DFT results

At the r²SCAN+U level, KMnF6 in P-1 shows a saturation magnetization of 0.22 T.
At the r²SCAN+U+rVV10 level, thallium mercury manganese chloride (TlHgMn2Cl8) in P-1 shows a saturation magnetization of 0.35 T.
At the DFT-r2SCAN level, MoMnRhGe in F-43m shows a saturation magnetization of 0.44 T and a spin polarization at E_F of 82 %.
According to DFT-r2SCAN, the Fe-Ni-Pt compound Fe3Ni12Pt in P4/mmm has a saturation magnetization of 1.21 T and a spin polarization at E_F of -60 %.
At the r²SCAN+U level, MgVAs2O7 in P2_1/c shows a saturation magnetization of 0.083 T.
At the r²SCAN+U+rVV10 level, cesium vanadium chloride (Cs3VCl7) in P4/mbm shows a saturation magnetization of 0.034 T.
According to DFT-r2SCAN, the Mn-Pt-Zn compound Mn4Pt15Zn in P4/mmm has a saturation magnetization of 0.71 T and a spin polarization at E_F of 21 %.
At the DFT-r2SCAN level, Zr3MnB7 in Cmcm shows a saturation magnetization of 0.18 T and a spin polarization at E_F of 23 %.
According to DFT-r2SCAN, the Ni-Ir-Pt compound NiIr2Pt in Pmm2 has a saturation magnetization of 0.15 T and a spin polarization at E_F of -5 %.
According to DFT-r2SCAN, Cs2ReO2F4 in C2/m has a saturation magnetization of 0.068 T.
At the DFT-r2SCAN level, CaGaTeO6 in P-31c shows a saturation magnetization of 0.10 T and a spin polarization at E_F of -100 %.
According to r²SCAN+U, calcium uranium titanium oxide (Ca3UTi4O12) in Pm has a saturation magnetization of 0.20 T and a spin polarization at E_F of 100 %.
At the DFT-r2SCAN level, silver copper fluoride (Ag5CuF6) in P-1 shows a saturation magnetization of 0.065 T and a spin polarization at E_F of -26 %.
At the DFT-r2SCAN level, vanadium manganese arsenide (VMnAs2) in P-3m1 shows a saturation magnetization of 0.75 T and a spin polarization at E_F of 13 %.
According to r²SCAN+U, cesium rubidium cerium chloride (Cs2RbCeCl6) in Fm-3m has a saturation magnetization of 0.029 T.
According to r²SCAN+U, Li4NiMn3(PO4)4 in Pm has a saturation magnetization of 0.12 T.
According to r²SCAN+rVV10, CsMnS3 in P-1 has a saturation magnetization of 0.26 T and a spin polarization at E_F of 100 %.
According to DFT-r2SCAN, Sc5Co4Pt in P4/mmm has a saturation magnetization of 0.091 T and a spin polarization at E_F of 30 %.
At the DFT-r2SCAN level, NaMnHfS4 in Cm shows a saturation magnetization of 0.30 T and a spin polarization at E_F of 100 %.
At the r²SCAN+U level, magnesium chromium fluoride (MgCrF6) in R-3 shows a saturation magnetization of 0.24 T.
At the DFT-r2SCAN level, VFe2Rh in P4/mmm shows a saturation magnetization of 0.85 T and a spin polarization at E_F of -84 %.
At the DFT-r2SCAN level, ordered Mn2FeSn0.5Si0.5 in P-4m2 shows a saturation magnetization of 0.028 T and a spin polarization at E_F of 16 %.
According to DFT-r2SCAN, the Fe-Pd-Cu compound FePd3Cu2 in Cmmm has a saturation magnetization of 0.58 T and a spin polarization at E_F of -60 %.
At the DFT-r2SCAN level, the Mn-Rh-In compound MnRh3In2 in Cmmm shows a saturation magnetization of 0.59 T and a spin polarization at E_F of 1 %.
At the DFT-r2SCAN level, the W-Cr-Ir compound W2CrIr9 in P4/mmm shows a saturation magnetization of 0.18 T and a spin polarization at E_F of 42 %.
At the DFT-r2SCAN level, the Cr-Al compound CrAl7 in Fm-3m shows a saturation magnetization of 0.33 T and a spin polarization at E_F of 12 %.
According to r²SCAN+U, thallium uranium fluoride (Tl3UF7) in Cm has a saturation magnetization of 0.10 T.
At the DFT-r2SCAN level, the Nb-Rh-Pt compound NbRhPt14 in P4/mmm shows a saturation magnetization of 0.052 T and a spin polarization at E_F of -7 %.
According to r²SCAN+rVV10, silver aluminum telluride (AgAl4Te7) in Pmn2_1 has a saturation magnetization of 0.027 T and a spin polarization at E_F of 1 %.
According to r²SCAN+U, Cs2Pu2Cl7 in Cmmm has a saturation magnetization of 0.34 T and a spin polarization at E_F of 100 %.
According to DFT-r2SCAN, EuAuAs in P63/mmc has a saturation magnetization of 1.15 T and a spin polarization at E_F of 84 %. As measured, EuAuAs (P63/mmc) has a saturation moment per atom of 2.273 μB (in a saturating field, in the basal plane, 2 K, vibrating sample magnetometry).
According to DFT-r2SCAN, CaY3 in P-6m2 has a saturation magnetization of 0.020 T and a spin polarization at E_F of -20 %.